Simulation summary

Formula  Symmetry  Case  measured  Theory  Remark  Calculated band gap [eV]
tetragonal Nb<sub>2</sub>Zr<sub>2</sub>N<sub>3</sub>  No. 139  +1.2% uniaxial strain along [110]  -  GGA-PBE  -  0.0
Hf3TiN4  Pm-3m  +1.5% uniaxial strain along [111], other dimensions held  -  AM05  -  0.0
orthorhombic CO<sub>2</sub> (carbon dioxide)  No. 46  -  -  PBE+D3(BJ)  -  6.9
thortveitite-type magnesium diarsenate  -  +2% uniaxial strain along [100], other dimensions held  -  r²SCAN  -  4.1
NbMoTiVSi4  Pmm2  -1.2% biaxial strain in the (010) plane  -  GGA-PBEsol  -  0.0
tetragonal BaSrF<sub>4</sub>  No. 123  -  -  GW (G₀W₀@PBE)  -  9.5
SnGe  Fmmm  +4.5% biaxial strain in the (001) plane  -  GGA-PBE  -  0.0
BaCd2P2  P-3m1  on the lattice of BaCd2As2  unstrained BaCd2P2 (P-3m1): band gap = 1.46 eV (powder, photoluminescence)  HSE06  -  1.1
AlTiBi₂O₆  P4/mmm, no. 123  -  -  BLYP  -  0.0
LaPd3B  Pm-3m  at 16 GPa  -  GGA-PBE  -  0.0
trigonal MgCd<sub>2</sub>SeTe<sub>2</sub>  No. 156  -  -  HSE06@PBE  -  1.6
HgMg2SeTe2  P3m1  +1.2% biaxial strain in the (0001) plane  -  PBE+D3(BJ)  -  0.6
HfZr3O8  Amm2  -  -  HSE06  -  5.8
ilmenite-type manganese metastannate  -  -2.25% biaxial strain in the (0001) plane, other dimensions held  -  r²SCAN  doubtful  1.0
hexagonal GaPb<sub>3</sub>  No. 194  -  -  GGA-PBE  -  0.0
GeSb<sub>2</sub>Se<sub>4</sub>  -  nanosheet, +1% uniaxial strain in its plane, at right angles to a shortest lattice vector  -  HSEsol  -  0.2
hexagonal W<sub>3</sub>MoS<sub>8</sub>  No. 187  at 2 GPa  Mo0.25W0.75S2 (alloy, P63/mmc): optical gap = 1.9 eV (1 layer, reflectance contrast at room temperature)  HSE06@PBE  -  1.2
rhombohedral Hf<sub>3</sub>Si<sub>3</sub>N<sub>8</sub>  No. 146  +2.25% uniaxial strain along [0001]  -  GGA-PBE  -  2.7
wurtzite GaN  P63mc  -1.5% biaxial strain in the (0001) plane  unstrained GaN (wurtzite, P63mc): band gap = 3.45 eV (298 K)  GGA-PBE  -  1.8
rhombohedral PbHgS<sub>2</sub>  No. 166  at 2 GPa  -  revPBE+D3(BJ)  -  0.0
monoclinic SnSTe  No. 11  +3% biaxial strain in the (010) plane, other dimensions held  -  r2SCAN+D3(BJ)-ATM  -  0.0
trigonal MgSiN<sub>2</sub> (magnesium silicon nitride)  No. 156  on the lattice of MgGeN2  unstrained MgSiN2 (Pna21): band gap = 5.6 eV (X-ray emission and absorption)  HSE03  -  2.1
rhombohedral Bi<sub>2</sub>Te<sub>3</sub> (dibismuth tritelluride)  No. 166  +1% biaxial strain in the (0001) plane  unstrained Bi2Te3 (rhombohedral tetradymite, R-3m): band gap = 0.15 eV (spectroscopy)  PBE+D3  -  0.2
orthorhombic Rb<sub>2</sub>SnAs<sub>2</sub>  No. 72  -  -  HSE06@PBE  -  1.4